Simulation summary

Compound  Space group  Case  Method  Remark  Result  measured
indium gallium phosphide (InGa₇P₈)  No. 38  P-site N (NP) (site 3 of 4), 1 in 16  r2SCAN+D4  -  substitution energy E_sub 1.19 eV  -
Pb₇S₆Se  No. 148  -  r2SCAN+rVV10  -  theoretical widest DOS gap near the Fermi level E_F 0.581 eV; theoretical highest occupied to lowest unoccupied eigenvalue gap 0.581 eV  -
InSiS3  C2/m  sheet, 1 layer  HSE06+D3  doubtful: this method may have relaxed the cell to another structure than the given one  CBM effective mass 0.36 m0  -
Al2O3  Cmc21  -  rigid-ion Morse (force field)  -  mean atomic volume 11.9 Å^3/atom  Al2O3 (R-3c): volume 8.47 Å³/atom (diffraction)
cesium rubidium magnesium bromide (CsRb₂MgBr₅)  No. 71  (100) facet, 7.9 Å film  HISS  -  electron affinity (EA) 1.77 eV  -
Ge₂Mg₂S₃Te₃  No. 8  -  DFT-r2SCAN  -  E_form -0.45 eV/atom  -
cadmium zinc iodide (CdZnI₄)  No. 115  I-site Br (BrI) (next to 2 Cd), 1 in 16  r2SCAN+rVV10  -  theoretical widest DOS gap near the Fermi level E_F 2.655 eV; theoretical highest occupied to lowest unoccupied eigenvalue gap 2.655 eV  -
scandium zirconium tin carbide (ScZrSnC)  No. 187  -  DFT-HSE06  doubtful: it includes the strain energy of another functional's geometry  E_form -0.88 eV/atom  -
Te2As2Se  -  Sb substituting for Te in a sheet, 1 in 24  DFT-PBEsol  -  work function Φ 4.93 eV  -
intermetallic Ba₄Ni  No. 43  neutral O interstitial (Oᵢ), 30-atom cell, Ni-rich  r2SCAN+rVV10  doubtful: it includes the strain energy of another functional's geometry  E_f -4.35 eV  -
magnesium telluride (MgTe₂)  No. 58  (010) facet, 14.1 Å film  DFT-PBEsol  -  theoretical bandgap 0.63 eV  -
CSnTi₂  No. 12  -  DFT (LDA)  -  theoretical bandgap 0.00 eV  -